LiZnF3 (Pm-3m) by r2SCAN meta-GGA => cell volume per atom 12.5 Å³ per atom
Nb2HfC (P63/mmc) by DFT-LDA (remark: doubtful: it includes the strain energy of another functional's geometry) => ΔEf -0.32 eV per atom
Hf2ZrB6 (R-3m) by DFT (PBEsol) => bulk modulus B0 261 GPa
half-Heusler TiNiSn (F-43m) by DFT (PBE) => cell volume per atom 17.5 Å³ per atom [lab value: volume = 17.44 Å³/atom (diffraction)]
zinc-blende SiGe (F-43m), -1.6% biaxial strain in the (001) plane by DFT (PBEsol) (remark: doubtful) => κl,avg (300 K) 103.3 W m-1 K-1, phonon thermal conductivity perpendicular to the c-axis at room temperature 100.2 W m-1 K-1, lattice thermal conductivity parallel to c (300 K) 109.6 W m-1 K-1, mean phonon thermal conductivity κph at room temperature, excluding phonon-isotope scattering 137.4 W m-1 K-1
indium fluoride (InF3) (R-3c) by DFT (PBEsol) => theoretical band-gap energy 4.21 eV [lab value: band gap = 8.2 eV]
tantalum arsenide (TaAs) (I41md) by DFT (PBEsol) (remark: without LO-TO splitting) => maximum zone-center phonon frequency (no LO-TO splitting) 259 cm^-1 [lab value: highest zone-centre phonon = 261 cm⁻¹ (at room temperature, by polarised Raman scattering, on a single crystal)]
half-Heusler ZrCoSb by DFT-LDA => theoretical Eg^dir 1.792 eV